First-principles data

Q: What does hybrid DFT (HSE06) give for HgIn4As4Se (R3m)?
A: The calculated electronic band gap is 0.24 eV.

Q: What does hybrid DFT (HSE06) give for Cd8Zn23MnTe32 (P-42m)?
A: The calculated electronic band gap is 2.04 eV.

Task: estimate the hybrid DFT (HSE06) result for Sc2ZrO5 (Pnma).
Answer: calculated electronic band gap 4.93 eV

Task: estimate the hybrid DFT (HSE06) result for AgCo7Ge8Te8 (P1).
Answer: calculated electronic band gap 0.00 eV

Q: What does hybrid DFT (HSE06) give for lanthanum zinc titanate (P2_1/c)?
A: The calculated electronic band gap is 4.75 eV.
In the lab, La2ZnTiO6 (P21/c) shows a band gap of 3.9 eV (powder, diffuse reflectance).

Task: estimate the hybrid DFT (HSE06) result for Nb2O2(Se2O5)(SeO3)2 (Pc).
Answer: calculated electronic band gap 3.83 eV

Q: What does r²SCAN+rVV10 give for BeSiO3 (P2_1)?
A: The calculated electronic band gap is 6.33 eV.

Q: What does r²SCAN+rVV10 give for Ag8Se (I4/mmm)?
A: The calculated electronic band gap is 0.00 eV.

Q: What does GW (G0W0@r²SCAN) give for BaCdO2 (Pnma) (start: r²SCAN)?
A: The calculated electronic band gap is 2.47 eV.

Task: estimate the DFT (r2SCAN) result for Ba3Al2P4 (Pnma).
Answer: calculated electronic band gap 1.61 eV

Q: What does GW (G0W0@r²SCAN) give for Cd5TeSe4 (P3m1) (start: r²SCAN)?
A: The calculated electronic band gap is 1.04 eV.
Experiment gives CdSe0.8Te0.2 (alloy, P63mc) a band gap of 1.56 eV (film, optical absorption).

Task: estimate the hybrid DFT (HSE06) result for rock-salt indium nitride.
Answer: calculated electronic band gap 1.06 eV
In the lab, InN (phase not stated) shows a band gap of 0.7 eV (approximate, revised value).

Task: estimate the DFT (r2SCAN) result for Zr2SbN2 (P6_3/mmc).
Answer: calculated electronic band gap 0.00 eV

Task: estimate the hybrid DFT (HSE06) result for Hg3BeSe4 (I-42m).
Answer: calculated electronic band gap 0.76 eV

Task: estimate the GW (G0W0@r²SCAN) result for Rb2GeSe3 (C2/m) (start: r²SCAN).
Answer: calculated electronic band gap 3.36 eV

Task: estimate the hybrid DFT (HSE06) result for Cu2HgSnTe2S2 (C2).
Answer: calculated electronic band gap 0.52 eV

Task: estimate the DFT (r2SCAN) result for Y2Co3Ga9 (Cmcm).
Answer: calculated electronic band gap 0.00 eV

Task: estimate the hybrid DFT (HSE06) result for magnesite (magnesium carbonate).
Answer: calculated electronic band gap 7.19 eV

Task: estimate the GW (G0W0@r²SCAN) result for LaYTe3 (Cmcm) (start: r²SCAN).
Answer: calculated electronic band gap 1.00 eV

Task: estimate the r²SCANh result for CaMg7Zn8Si16As32 (I-4).
Answer: calculated electronic band gap 1.92 eV

Q: What does r²SCAN+rVV10 give for Zn3In2S6 (P3m1)?
A: The calculated electronic band gap is 0.32 eV.
Experimentally, it has a band gap of 2.8 eV (optical absorption).

Task: estimate the hybrid DFT (HSE06) result for Tl4SrCl6 (R-3c).
Answer: calculated electronic band gap 4.37 eV

Q: What does r²SCANh give for Ag4Ga3Sb(SO4)8 (Cm) (ISPIN = 1)?
A: The calculated electronic band gap is 4.38 eV.

Q: What does an optimally tuned hybrid with spin-orbit coupling give for Sr3SbBO3 (P6_3/mmc)?
A: The calculated electronic band gap is 3.49 eV.